First-principles data

Crystal	Space group	Case	Functional	Remark	Result	expt.
ZB InAs	-	at p = 4.5 GPa	PBE	-	arithmetic mean of the Voigt and Reuss shear moduli 25.41 GPa; Hill-averaged Young's modulus 67.91 GPa; c11 90.18 GPa; c12 58.49 GPa; c44 34.88 GPa; Hill-averaged Poisson ratio 0.336	InAs (F-43m) at ambient pressure: shear modulus = 28 GPa, Young's modulus = 74 GPa, C12 = 45.3 GPa, Poisson's ratio = 0.28 (polycrystal); InAs (cubic, F-43m) at ambient pressure: C11 = 83.3 GPa (298 K); InAs (zincblende, F-43m) at ambient pressure: C44 = 39.5 GPa
rock-salt RbH	Fm-3m	-	PBE+D4	-	harmonic mean of the directional hole effective masses 0.909 m₀	-
NaIn2	P63/mmc	-	r2SCAN	-	K0 32 GPa	-
fergusonite LaNbO4	C2/c	at 8 GPa	PBEsol	without LO-TO splitting	ω_max(Γ) 802 cm⁻¹	LaNbO4 (monoclinic fergusonite, C2/c) at ambient pressure: highest zone-centre phonon = 803.4 cm⁻¹ (powder, 300 K, Raman spectroscopy)
KSe3Br	R3m	-	PBEsol	-	computed minimum vertical band gap 0.985 eV	-
beta-NaN3	-	(0001) in-plane biaxial strain of +0.8%	PBEsol	-	E_strain 0.043 meV atom⁻¹; average in-plane stress (tensile positive) 0.291 GPa	-
Na2HI	P4/mmm	-	LDA	-	harmonic mean of the directional hole effective masses 1.070 m₀	-
CaZnSe2	P3m1	-	rSCAN	-	formation enthalpy -1.31 eV atom⁻¹	-
3C-SiC	-	+1% biaxial strain parallel to (001), zero out-of-plane strain	GW (G₀W₀@PBE)	-	computed minimum vertical band gap 5.558 eV	unstrained SiC (3C, F-43m): smallest direct gap = 6.0 eV (298 K)
TiGe	P63/mmc	-	PBEsol	-	lowest Γ-point phonon frequency excluding acoustic modes (imaginary reported as negative) 103.1 cm⁻¹	-
NaH	Fm-3m	-	PBEsol	-	crystallographic density Dx 1.449 g/cm³; average distance from each atom to its closest neighbor 2.396 Å; a-axis lattice constant 4.791 Å; ⟨dNN⟩ (Na site, 6-fold coordination) 2.396 Å	density = 1.396 g/cm³ (rock-salt), a = 4.879 Å (fcc)
PtAl4	I4/mmm	-	EAM (force field)	-	arithmetic mean of the Voigt and Reuss shear moduli 39.70 GPa; Hill-averaged Young's modulus 105.6 GPa; c11 179.5 GPa; c12 75.93 GPa; c13 79.96 GPa; c33 119.3 GPa	-